Nb8Tl (Fmmm) was studied in SevenNet-l3i5 (machine-learned potential), where its lowest optical-branch frequency at the BZ center (negative for an imaginary mode) equals 57.69 cm-1.
tetragonal Hf8CoRhZn2 (I4/mmm, tetragonal) was studied in DFT (r2SCAN), where its formation energy equals -0.33 eV per atom.
Within DFT (r2SCAN), SrGe2Se3 (P-3m1) (remark: without LO-TO splitting) is found to have a maximum zone-center phonon frequency (no LO-TO splitting) of 191 cm-1.
tetragonal bismuth oxyselenide (I4/mmm, tetragonal) ([100]–[001] shear strain: +1.2%) was studied in DFT (PBEsol), where its E_strained − E_unstrained equals 0.159 meV atom⁻¹ and its stress in shear equals 0.235 GPa.
Within RS-DDH, rhombohedral rubidium iodate (R3m, rhombohedral) (constrained to the KIO3 lattice) is found to have a theoretical band gap E_g of 4.57 eV. As measured, unstrained RbIO3 (R3m) has an optical gap of 4.0 eV (at an unstated temperature).
tetragonal In2At3 (I41/amd, tetragonal) was studied in HSE03, where its theoretical band gap E_g equals 0.00 eV.
Within PET-OMat-S (machine-learned potential), tetragonal AgCuZnSiSe4 (I-4, tetragonal) is found to have a lowest optical-branch frequency at the BZ center (negative for an imaginary mode) of 41.07 cm-1, an average lattice thermal conductivity at 300 K of 1.256 W/(m·K), a lattice contribution to the thermal conductivity normal to the c axis at 300 K of 1.245 W/(m·K), a κ_L,c(300 K) of 1.278 W/(m·K) and an orientation-averaged phonon thermal conductivity at 300 K for isotopically pure material of 1.262 W/(m·K).
trigonal In4Bi (P-3m1, trigonal) (+0.8% [1-100] uniaxial strain) was studied in DFT (r2SCAN), where its lowest optical-branch frequency at the BZ center (negative for an imaginary mode) equals 15.19 cm-1.
rhombohedral nickel(III) fluoride (R-3c, rhombohedral) (constrained to the PdF3 lattice) was studied in DFT (r2SCAN), where its mean NN distance equals 1.916 angstrom and its ⟨d_NN⟩ (Ni site, 6-fold coordination) equals 1.916 angstrom.
γ-iron disilicide (+1% (111) biaxial strain) was studied in GW (G0W0@PBE), where its D(E) averaged from about 0.2 eV below to about 0.2 eV above E_F equals 0.916 states/eV per atom and its average Fermi velocity equals 3.965 10⁵ m/s.
Within DFT (r2SCAN), tetragonal RbLiCdS2 (I-4m2, tetragonal) is found to have a theoretical band gap E_g of 2.53 eV.
Within DFT (PBEsol), orthorhombic Sn3SiGe4 (Pmm2, orthorhombic) (P = 6 GPa) is found to have an average volume per atom of 24.5 Å3/atom.
θ-Al2Cu was studied in vdW-DF-C09, where its lowest optical-branch frequency at the BZ center (negative for an imaginary mode) equals 140.0 cm-1.
Within hybrid DFT (HSE06), tetragonal digallium pentatelluride (I4/m, tetragonal) ([001]–[110] shear strain: +2.4%) is found to have a theoretical band gap E_g of 1.64 eV. In the lab, Ga2Te5 (I4/m) shows a smallest direct gap of 1.36 eV (film, optical absorption corrected for scattering).
orthorhombic NbAu2 (Cmcm, orthorhombic) was studied in vdW-DF-C09, where its D(E) averaged from about 0.2 eV below to about 0.2 eV above E_F equals 0.563 states/eV per atom.
Within DFT (PBEsol), monoclinic Pb2Ge3Si3 (Pm, monoclinic) is found to have a D(E) averaged from about 0.4 eV below to about 0.4 eV above E_F of 0.151 states/eV per atom, an isotropic shear modulus μ (Hill approximation) of 32.60 GPa, a Hill-averaged Young's modulus of 82.37 GPa, a highest phonon frequency at q = 0 for the cell used in the calculation of 381.6 cm-1, an isotropic Poisson ratio (VRH) of 0.263 and a longitudinal sound velocity v_l (polycrystalline) of 4.157 km/s.
inverse Heusler Fe2CoSi (+1.5% (001) biaxial strain) was studied in DFT (LDA), where its average volume per atom equals 10.4 Å3/atom.
Within DD-RSH-CAM, tetragonal AlBN2 (P-4m2, tetragonal) (P = 2 GPa) is found to have a theoretical band gap E_g of 4.76 eV.
trigonal Rh2In2Sn (P-3m1, trigonal) was studied in SevenNet-l3i5 (machine-learned potential) (remark: without LO-TO splitting), where its maximum zone-center phonon frequency (no LO-TO splitting) equals 166 cm-1.
rock salt cadmium monosulfide (Fm-3m, cubic) was studied in DFT (r2SCAN), where its theoretical direct band gap equals 2.388 eV. Experimentally, CdS (P63mc) has a band gap of 2.41 eV.
Within hybrid DFT (HSE06), hexagonal carborundum (P-6m2, hexagonal) (+1% [11-20] uniaxial strain) is found to have a theoretical band gap E_g of 2.56 eV. As measured, unstrained SiC (6H, P63mc) has a band gap of 3.02 eV (low temperature).
monoclinic AlNH2 (Cm, monoclinic) was studied in PET-MAD-S 1.6+D3(BJ) (machine-learned potential), where its average volume per atom equals 10.0 Å3/atom.
Within DFT (PBEsol), cubic Ba2IrNiO6 (Fm-3m, cubic) (remark: doubtful) is found to have a net magnetization of 0.49 Bohr magnetons per atom.
cubic TiRu4Pt (F-43m, cubic) was studied in SCAN+rVV10, where its average volume per atom equals 14.7 Å3/atom.